In<sub>3</sub>PSb<sub>2</sub> (space group I4/mmm, No. 139), -0.8% uniaxial strain along [100]
functional: PBE
calculated band gap: 0.00 eV

GeSi3O8 (space group C2/m)
functional: HSE06@PBE
calculated band gap: 5.94 eV

PdCu<sub>7</sub>In<sub>4</sub> (space group P-3m1, No. 164), +0.5% uniaxial strain along [11-20]
functional: WC
calculated band gap: 0.00 eV

AuAlPt2F12 (space group P-1)
functional: PBEsol
calculated band gap: 0.89 eV

Au<sub>4</sub>CuAgSn<sub>6</sub> (space group P3m1, No. 156), +1.5% uniaxial strain along [0001]
functional: PBE+D3(BJ)
calculated band gap: 0.00 eV

In<sub>2</sub>Mn<sub>2</sub>O<sub>7</sub> (space group Fd-3m, No. 227), spins ferromagnetic
functional: SCAN
calculated band gap: 1.31 eV

MoWSSe<sub>3</sub> (space group P3m1, No. 156), -1.5% uniaxial strain along [0001]
functional: GW (G0W0 from PBE)
remark: doubtful
calculated band gap: 1.23 eV

HfZrO4 (space group P-4m2), at 6 GPa
functional: vdW-DF
calculated band gap: 4.18 eV

3C-SiC, -2% biaxial strain in the (001) plane
functional: PBE0@PBE
calculated band gap: 2.69 eV
experiment: unstrained SiC (3C, F-43m): band gap = 2.39 eV (298 K)

Au4ZrS4 (space group I-42m), on the lattice of Au4TiS4
functional: PBEsol
calculated band gap: 0.28 eV

CaMgGe<sub>2</sub>Si<sub>2</sub> (space group R3m, No. 160)
functional: r2SCAN
calculated band gap: 0.00 eV

Al2PAs (space group R3m), -1% biaxial strain in the (0001) plane
functional: PBE
calculated band gap: 1.28 eV

Co<sub>3</sub>Ni<sub>3</sub>Cd<sub>2</sub>C<sub>2</sub> (space group P4mm, No. 99)
functional: PBE
calculated band gap: 0.00 eV

RhSBr (space group Pmmn, No. 59)
functional: r2SCAN
calculated band gap: 0.00 eV

NaLaZr<sub>2</sub>O<sub>6</sub> (space group Pmm2, No. 25)
functional: HSE06@PBE
calculated band gap: 5.40 eV

AlNbO<sub>4</sub> (space group P-4m2, No. 115), at 5 GPa
functional: PBEsol
calculated band gap: 2.29 eV

NaLuO2 (space group I41/amd)
functional: PBEsol
calculated band gap: 3.71 eV

Ge<sub>3</sub>Si<sub>2</sub> (space group R3m, No. 160), +3% biaxial strain in the (100) plane, other dimensions held
functional: PBE
calculated band gap: 0.00 eV
experiment: Si0.4Ge0.6 (alloy, amorphous): optical gap = 1.41 eV (film, hydrogenated alloy)

Hf<sub>3</sub>ZrO<sub>8</sub> (space group P-43m, No. 215)
functional: PBEsol
calculated band gap: 4.12 eV

Cd2PCl (space group R3m), +2.4% biaxial strain in the (0001) plane, other dimensions held
functional: PBE
calculated band gap: 0.00 eV

Cs3Rb (space group Fm-3m)
functional: r2SCAN
calculated band gap: 0.00 eV

SnPtSSe<sub>3</sub> (space group P3m1, No. 156)
functional: r2SCAN
calculated band gap: 0.00 eV

GeGa<sub>2</sub>Se<sub>2</sub>Te<sub>2</sub> (space group I-4m2, No. 119), on the lattice of GeSb2Se2Te2
functional: r2SCAN
calculated band gap: 0.00 eV

MnI<sub>2</sub> (space group P-3m1, No. 164), at 6 GPa
functional: HSE06
remark: not the ground state
calculated band gap: 2.41 eV
experiment: MnI2 (P-3m1): band gap = 4.4 eV (film, 1 layer, scanning tunnelling microscopy and spectroscopy)

Ga<sub>2</sub>Sb<sub>4</sub>Te<sub>9</sub>, isolated sheet
functional: HSEsol
remark: doubtful: the step to a band edge, which was taken from another method's bands, may not hold here
calculated band gap: 0.45 eV

Na<sub>5</sub>InSe<sub>2</sub>S<sub>2</sub> (space group P2<sub>1</sub>, No. 4), -1% uniaxial strain along [001]
functional: PBE0@PBE
calculated band gap: 3.38 eV

Al<sub>2</sub>AsSb (space group Ima2, No. 46)
functional: RPBE
calculated band gap: 0.67 eV

NbMoN<sub>2</sub> (space group P-3m1, No. 164), at 5 GPa
functional: WC
calculated band gap: 0.00 eV

Mg3Sb2 (space group P-3m1), on the lattice of Mg3Bi2
functional: PBEsol
remark: doubtful: the gap is so narrow that the bands may be crossed or inverted
calculated band gap: 0.05 eV
experiment: unstrained Mg3Sb2 (α, P-3m1): band gap = 0.82 eV (298 K)

CuGaW<sub>2</sub>O<sub>8</sub> (space group P2, No. 3), +0.5% biaxial strain in the (010) plane
functional: PBE
calculated band gap: 0.53 eV

TaTiSi4 (space group Amm2)
functional: AM05
calculated band gap: 0.00 eV

YAlN<sub>2</sub> (space group R-3m, No. 166)
functional: GW (G0W0 from PBE)
calculated band gap: 1.53 eV